Calculated properties

- MoSeTe (Pm, monoclinic): r2SCAN+rVV10 N(E) within ~0.4 eV of EF 0.295 states/eV per atom
- brannerite-type cadmium metavanadate (C2/m, monoclinic): GGA-PBEsol lattice parameter a 9.387 Å, b 3.542 Å, c-axis lattice parameter 6.953 Å, density 4.855 g/cm3, ⟨dNN⟩ 1.784 Å, angle between the a and c axes of the conventional cell 113.4 deg; vs observed: a = 9.37, c = 6.955 Å (powder X-ray diffraction, on the paper's own axes), density = 4280 kg/m³
- NiSi2 (Fm-3m), Bi substituting for Si, 1 in 16: GGA-PBE lattice parameter a 5.551 Å, average of the 4 shortest interatomic distances from the doping site 2.547 Å, lattice volume change on a per-atom basis 6.040 %
- Al3As2Sb (11-20) (P3m1, trigonal), 6.2 Å film: GGA-PBE electron affinity 4.84 eV
- TiW4 (C2/m): PW91 cell volume per atom 16.2 Å³/atom
- delta′-dititanium nitride (001), 11.0 Å film: rev-vdW-DF2 theoretical energy band gap 0.00 eV
- ordered Sb2S1.5Te1.5 (C2/m, monoclinic): LDA cell volume per atom 27.0 Å³/atom
- PtNiSi2 (100) (Pmn21, orthorhombic), 7.0 Å film: GGA-PBEsol WF 4.93 eV
- FePtNi (Imm2, orthorhombic): EAM (force field) (remark: without LO-TO splitting) maximum zone-center phonon frequency (no LO-TO splitting) 259 cm⁻¹
- CrMn3Te4 (P-3m1, trigonal): GGA-PBEsol (remark: not the ground state; doubtful) N(E) within ~0.2 eV of EF 0.891 states/eV per atom, degree of spin polarisation around EF -19.91 %
- MgCuO2 (P21/m, monoclinic), nitrogen-for-oxygen substitution (N(O)) (site 4 of 4), 6.25% N: HSE06 (remark: doubtful: a missing or small moment may come from starting with too little spin, or none) theoretical maximum gap around the Fermi energy 1.406 eV, theoretical energy gap between occupied and unoccupied states 1.406 eV, net magnetic moment of the simulation cell (spin only) 1 μ_B, largest local magnetic moment (spin contribution) 0.824 μ_B
- Ti2GeSi3 (C2), (100) surface, 8.5 Å film: GGA-PBE ⟨dNN⟩ 2.557 Å, film thickness t from the outermost nuclear positions 6.582 Å, minimum atomic pair distance r_min 2.506 Å
- Bi4Sb2Te9, two-dimensional crystal: LAK electron affinity 3.99 eV
- In2SeS (P21/m), sheet, 1 layer: HSE06@PBE theoretical min. direct gap 2.589 eV
- YSeH (P-6m2), N substituting for Se, 1 in 8: r²SCAN lattice parameter a 3.802 Å, c-axis lattice parameter 3.851 Å, average of the 12 shortest interatomic distances from the doping site 2.857 Å, lattice volume change on a per-atom basis -3.595 %
- ScBi2AlO6 (R3, rhombohedral): MACE-MPA-0 (machine-learned potential) C44 40.22 GPa
- ordered W0.5Mo0.5Te2, two-dimensional crystal: optB88-vdW N(E) within ~0.4 eV of EF 0.263 states/eV per atom
- LiSr3AsO6 (R-3c, rhombohedral): GGA-PBEsol Debye temperature ΘD from the average sound velocity 480.9 K
- ordered Ge1.5Si1.5N4 (Pm, monoclinic): GGA-PBEsol lattice parameter a 7.813 Å, b 2.994 Å, c-axis lattice parameter 7.844 Å
- Cs2MgCdBr6 (P-3m1): PET-MAD-S 1.6+D3(BJ) (machine-learned potential) cell volume per atom 32.9 Å³/atom
- B2 iron rhodium: GGA-PBEsol N(E) within ~0.2 eV of EF 1.022 states/eV per atom, mean Fermi velocity ⟨vF⟩ 3.066 10⁵ m/s, degree of spin polarisation around EF -74.82 %, largest local magnetic moment (spin contribution) 3.117 μ_B; vs observed: ordered moment = 3.1 μB (ordered, for Fe, ferromagnetic phase, approximate)
- AlBN2 (P-4m2, tetragonal), oxygen-for-nitrogen substitution (O(N)), 1 in 16: GGA-PBE net magnetic moment of the simulation cell (spin only) 0.969 μ_B, largest local magnetic moment (spin contribution) 0.593 μ_B
- In2AlAsSb2 (11-20) (P3m1, trigonal), 6.7 Å film: GGA-PBE ⟨dNN⟩ 2.680 Å, film thickness t from the outermost nuclear positions 5.280 Å, minimum atomic pair distance r_min 2.649 Å
- Zn2HfSnO6 (010) (P21/c, monoclinic), 10.7 Å film: GGA-PBEsol electron affinity 4.57 eV